Calculated properties

Ga<sub>5</sub>Al<sub>3</sub>N<sub>8</sub> [P3m1], neutral Al-on-Ga antisite defect (site 5 of 5), 48-atom simulation cell, with respect to the elemental phases by r2SCAN → E<sub>f</sub> -2.0 eV
Cu<sub>4</sub>Zn(110) [I4/m], 4.1-Å-thick slab by revPBE (remark: doubtful: it includes the strain energy of another functional's geometry) → E<sub>surf</sub> 1.8 J/m^2
K<sub>6</sub>SO<sub>5</sub> [P31m] by HSE06@PBE → calculated electronic band gap 3.3 eV
InTe (indium monotelluride) [P6<sub>3</sub>/mmc], sheet, 1L by HSE06@PBE → calculated electronic band gap 2.2 eV [observed: InTe (P63/mmc): band gap = 1.8 eV (film, 2 layers, scanning tunnelling spectroscopy)]
zinc-blende HfC [F-43m] by PBEsol → calculated E<sub>g</sub> (direct) 0.186 eV
MnNiAlSi [F-43m], (110) surface, 6.0 Å film by PBE (remark: doubtful) → magnetic moment 0.5 μ_B/atom
WMo<sub>3</sub>S<sub>6</sub>Se<sub>2</sub> [P-6m2], neutral vacant S site (site 2 of 3), 36-site supercell by PBE+D3(BJ) → calculated HOMO-LUMO gap 0.178 eV
HfSTe [P-6m2], Se substituting for S, 1 in 8 by PBE+D3(BJ) → unit cell dimension a 3.628 Å, unit-cell parameter c 13.03 Å, mean dopant-site bond length (CN = 3) 2.719 Å, relative change in volume per atom 1.090 %
BaSrHfTiO6 [Cm] by MACE-MPA-0 (machine-learned potential) → largest normal-mode wavenumber at the simulation cell's Brillouin-zone center 779.6 cm-1, excess enthalpy over a mechanical mixture of Imm2 BaSrTi<sub>2</sub>O<sub>6</sub> and Imm2 BaSrHf<sub>2</sub>O<sub>6</sub> 9.984 meV atom⁻¹
orthorhombic zirconium ruthenium phosphide(010), 5.8-Å-thick slab by r2SCAN (remark: doubtful: it includes the strain energy of another functional's geometry) → E<sub>surf</sub> 2.4 J/m^2
mixed-valence perovskite CsAuI<sub>3</sub>, substitutional Te impurity at the I site (site 2 of 2), 8.33% Te doping by PBE (remark: doubtful) → mean separation between the doped site and its nearest neighbour (NN) 2.751 Å
PbSrNb<sub>2</sub>O<sub>6</sub> [Cmmm], substitutional N impurity at the O site (2-fold site), sublattice concentration 1/18 by r2SCAN → ΔE<sub>sub</sub> 2.0 eV
Mn2Fe2Pt5Ni7 [P2] by PBE → D(E) averaged from about 0.4 eV below to about 0.4 eV above E<sub>F</sub> 0.881 states/eV per atom, spin polarisation in the vicinity of the Fermi level -18.67 %, max. atomic spin moment m<sub>s</sub> 3.385 Bohr magnetons
ScNbCo<sub>2</sub>Sb<sub>2</sub>(11-20) [R3m], 8.3-Å-thick slab by LDA → E<sub>surf</sub> 2.0 J/m^2
wurtzite AlAs [P63mc], (10-10) surface, 6.9 Å film by PBE → electron affinity χ 3.8 eV [observed: AlAs (F-43m): electron affinity = 3.5 eV (approximate value)]
MgLiSn [F-43m], (110) surface, 4.5 Å film by AM05 → E<sub>surf</sub> 0.5 J/m^2
Sn<sub>3</sub>SSe<sub>5</sub> [P3m1], substitutional Bi impurity at the Sn site (site 3 of 3), sublattice concentration 1/12 by r2SCAN (remark: doubtful: the moment doesn't fit the electron count, so bands are partly filled on this k-mesh) → net spin magnetisation per cell 0.556 Bohr magnetons, max. atomic spin moment m<sub>s</sub> 0.044 Bohr magnetons
SnSi3C4 [P3m1], (11-20) surface, 6.4 Å film by LDA → ionization potential (IP) 5.4 eV
Zr<sub>6</sub>CN<sub>5</sub> [P-3m1] by PBEsol → enthalpy of formation -1.8 eV per atom
In<sub>3</sub>As<sub>2</sub>Sb [P1], neutral vacant In site (site 1 of 6), 24-atom simulation cell, with respect to the elemental phases by r2SCAN → E<sub>f</sub> 2.7 eV
Pt<sub>2</sub>SSe<sub>3</sub> [Pm], substitutional In impurity at the Pt site (next to 2 S and 4 Se), 25% In doping by PBE+D3(BJ) → D(E) averaged from about 0.4 eV below to about 0.4 eV above E<sub>F</sub> 0.261 states/eV per atom
alpha-quartz GeO2 [P3221], (0001) surface, 7.6 Å film by r2SCAN → ionization potential (IP) 8.6 eV
ZrMoN<sub>2</sub>(11-20) [P-6m2], 6.0-Å-thick slab by PBE → ⟨d<sub>NN</sub>⟩ 2.069 Å, film thickness (nucleus to nucleus) 4.648 Å, minimum nearest-neighbour distance 1.988 Å
Co<sub>6</sub>NiPdSi<sub>8</sub> [R3] by GFN1-xTB (tight binding) → G<sub>VRH</sub> 55.54 GPa, Young's modulus E in the Hill approximation 149.4 GPa, C<sub>11</sub> 244.4 GPa, C<sub>12</sub> 133.0 GPa, C<sub>13</sub> 125.2 GPa, C<sub>33</sub> 202.2 GPa